HoAu2 (I4/mmm): theory against experiment

Lattice constant a. Calculations give 3.761 Å with revPBE, 3.701 Å with PBE0, 3.662 Å with DFT (PBEsol), 3.624 Å with DFT-LDA, 3.777 Å with LAK, 3.674 Å with r²SCAN+D3, 3.729 Å with DFT (PBE), 3.659 Å with AM05, 3.625 Å with HSE06+D3, 3.671 Å with SCAN, 3.65 Å with revPBE+D3, 3.701 Å with r2SCAN meta-GGA, 3.694 Å with r²SCANh and 3.703 Å with HSE06 hybrid DFT. Experiment gives 3.675 Å (C11 type), 3.676 Å (CaC2 type) and 3.677 Å (diffraction).

Lattice constant c. Calculations give 8.799 Å with DFT-LDA, 8.946 Å with r²SCANh, 8.991 Å with PBE0, 9.031 Å with DFT (PBE), 9.126 Å with rVV10, 8.955 Å with r2SCAN meta-GGA, 8.98 Å with HSE06 hybrid DFT, 8.944 Å with r²SCAN0, 8.894 Å with AM05, 8.862 Å with HSE06+D3, 9.116 Å with RPBE, 8.921 Å with r²SCAN+D3, 9.137 Å with BEEF-vdW and 8.891 Å with DFT (PBEsol). Experiment gives 8.934 Å (CaC2 type).

Volume. Calculations give 21.13 Å³/atom with MACE-MPA-0 (a learned potential that was trained on PBE), at its own relaxed structure and not DFT's, 19.97 Å³/atom with vdW-DF-cx, 20.53 Å³/atom with HSE06 hybrid DFT, 19.93 Å³/atom with SCAN, 20.26 Å³/atom with r²SCAN0, 20.31 Å³/atom with vdW-DF3-opt2, 20.22 Å³/atom with r²SCAN+D4, 20.96 Å³/atom with DFT (PBE), 20.47 Å³/atom with r2SCAN meta-GGA, 19.86 Å³/atom with DFT (PBEsol), 20.07 Å³/atom with r²SCAN+D3, 20 Å³/atom with OFR2, 19.26 Å³/atom with DFT-LDA and 20.91 Å³/atom with PET-OMat-S (machine-learned potential). Measurements give 20.15 Å³/atom (diffraction).